* In₃GaSbBi₃ (space group Pmm2), -1% uniaxial strain along [100]: vdW-DF-C09 (remark: doubtful) electronic density of states near the Fermi level (within about 0.2 eV) 0.304 states/eV per atom
* TaVSe₅ (space group I4mm), at 1.5 GPa: PBEsol electronic density of states near the Fermi level (within about 0.2 eV) 0.641 states/eV per atom
* NiVAs₂ (space group Pmn2₁), -1.6% uniaxial strain along [100]: PBEsol electronic density of states near the Fermi level (within about 0.2 eV) 0.728 states/eV per atom, spin polarization near the Fermi level -18.51 %, largest atomic spin magnetic moment 0.583 μB, energy relative to the unstrained structure 1.164 meV per atom, uniaxial stress (tension positive) -1.509 GPa
* Mn₂CoNi (space group P2/m): PBEsol (remark: not the ground state) electronic density of states near the Fermi level (within about 0.2 eV) 1.556 states/eV per atom, average v_F 2.015 10⁵ m/s, spin polarization near the Fermi level 8.41 %, largest atomic spin magnetic moment 1.950 μB
* fcc Zr: LDA (VWN) electronic density of states near the Fermi level (within about 0.2 eV) 1.536 states/eV per atom, average v_F 4.784 10⁵ m/s
* NiCu (space group P-6m2), -1% biaxial strain in the (0001) plane: PBEsol (remark: doubtful) electronic density of states near the Fermi level (within about 0.2 eV) 1.231 states/eV per atom, energy relative to the unstrained structure 3.018 meV per atom, mean biaxial stress (tension positive) -4.303 GPa
* Ti₂Ta₃N₅ (space group R-3m), at 20 GPa: PBE electronic density of states near the Fermi level (within about 0.2 eV) 0.422 states/eV per atom
* L10 PtFe: PBE electronic density of states near the Fermi level (within about 0.2 eV) 0.675 states/eV per atom, average v_F 4.949 10⁵ m/s, spin polarization near the Fermi level -46.74 %, largest atomic spin magnetic moment 3.154 μB; vs lab value: ordered moment = 2.8 μB (for Fe, by neutron diffraction, on a bulk sample)
* Pd (space group Fm-3m): r²SCAN electronic density of states near the Fermi level (within about 0.2 eV) 2.062 states/eV per atom, average v_F 2.889 10⁵ m/s
* CoNiGeSi (space group P2₁): PBE electronic density of states near the Fermi level (within about 0.2 eV) 0.471 states/eV per atom
* LaCuAl₃ (space group I4mm): PBE electronic density of states near the Fermi level (within about 0.2 eV) 0.288 states/eV per atom, orientationally averaged unscreened plasma frequency 4.159 eV, ħω_p,ab 4.416 eV, Drude ħω_p (c-axis component) 3.589 eV, direction-averaged ρλ 20.18 10⁻¹⁶ Ω m², in-plane ρλ product 18.43 10⁻¹⁶ Ω m²
* Cr3Si-type Nb₃Sb, +1.6% uniaxial strain along [001]: r²SCAN (remark: doubtful) electronic density of states near the Fermi level (within about 0.2 eV) 0.432 states/eV per atom
* La2RuGaO6 (space group P4/mmm), at 3 GPa: PBE electronic density of states near the Fermi level (within about 0.2 eV) 0.317 states/eV per atom, spin polarization near the Fermi level -19.41 %, largest atomic spin magnetic moment 0.403 μB
* Nb₂C (space group P-3m1), +2.4% biaxial strain in the (0001) plane, other dimensions held: r²SCAN electronic density of states near the Fermi level (within about 0.2 eV) 0.360 states/eV per atom
* Mn₆Co₂CN (space group P4/mmm), on the lattice of Mn6Hg2CN: PBE electronic density of states near the Fermi level (within about 0.2 eV) 1.023 states/eV per atom, spin polarization near the Fermi level -12.36 %, largest atomic spin magnetic moment 3.186 μB
* cubic perovskite SrNbO3 (space group Pm-3m), -1.5% uniaxial strain along [110], other dimensions held: PBE (remark: doubtful) electronic density of states near the Fermi level (within about 0.2 eV) 0.246 states/eV per atom
* body-centered cubic Cd: r2SCAN+D3(BJ) electronic density of states near the Fermi level (within about 0.2 eV) 0.392 states/eV per atom
* TiTa₃N₄ (space group R-3m), at 2 GPa: SCAN electronic density of states near the Fermi level (within about 0.2 eV) 0.428 states/eV per atom
* Fe4Co (space group R-3m): PBEsol (remark: doubtful) electronic density of states near the Fermi level (within about 0.2 eV) 1.655 states/eV per atom
* CaScGa₈ (space group C2/m), +0.75% shear strain between [001] and [010]: PBEsol (remark: doubtful) electronic density of states near the Fermi level (within about 0.2 eV) 0.408 states/eV per atom
* GeSSe (space group P3m1): LDA electronic density of states near the Fermi level (within about 0.2 eV) 0.209 states/eV per atom, Voigt–Reuss–Hill shear modulus 21.63 GPa, Hill Young's modulus E_H 55.56 GPa, elastic tensor component C11 133.8 GPa, elastic tensor component C12 60.67 GPa, elastic tensor component C13 18.03 GPa
* LaScAlN₃ (space group I4mm), on the lattice of YScAlN3: PBE (remark: doubtful) electronic density of states near the Fermi level (within about 0.2 eV) 0.047 states/eV per atom
* MgPtAgGa (space group F-43m), at 4 GPa: optB88-vdW electronic density of states near the Fermi level (within about 0.2 eV) 0.320 states/eV per atom, average v_F 10.12 10⁵ m/s
* TaAl3 (space group Cmmm): optB88-vdW electronic density of states near the Fermi level (within about 0.2 eV) 0.501 states/eV per atom, average v_F 5.458 10⁵ m/s